First-principles data

- Al₄Ag₂PtRu [No. 99]: GGA-PBEsol (remark: without LO-TO splitting) top optical phonon 415 cm-1
- PdS [No. 194], +2% biaxial strain in the (0001) plane, other dimensions held: LDA (remark: without LO-TO splitting) top optical phonon 217 cm-1; vs measured: unstrained PdS (tetragonal PdS, P42/m): highest zone-centre phonon 400.1 cm⁻¹ (ceramic, 10 K, Raman scattering)
- AlCuMg₂S₄ [No. 121]: GGA-PBEsol (remark: without LO-TO splitting) top optical phonon 421 cm-1
- Mg₂GeSiO₆ [No. 9]: MACE-MPA-0 (machine-learned potential) (remark: without LO-TO splitting) top optical phonon 985 cm-1
- Ta5Nb4 [Fmmm]: PET-OMAD-S (machine-learned potential) (remark: without LO-TO splitting) top optical phonon 167 cm-1
- Al₂Ga₄P₃As₃ [No. 6]: GFN1-xTB (tight binding) (remark: without LO-TO splitting) top optical phonon 380 cm-1
- TlY₃ [No. 221], +0.75% biaxial strain in the (111) plane: HSE06 (remark: without LO-TO splitting) top optical phonon 168 cm-1
- CdCaBaP₂ [No. 36]: PET-OMat-S (machine-learned potential) (remark: without LO-TO splitting) top optical phonon 260 cm-1
- BiSc₂S [No. 166]: GGA-PBEsol (remark: without LO-TO splitting) top optical phonon 318 cm-1
- Al₅CuFeLa [No. 44]: GGA-PBEsol (remark: without LO-TO splitting) top optical phonon 431 cm-1
- Pb₂AuPt [No. 164]: LDA (remark: without LO-TO splitting) top optical phonon 176 cm-1
- CuNi₃Fe₂ [No. 123]: SevenNet-0 (machine-learned potential) (remark: without LO-TO splitting) top optical phonon 274 cm-1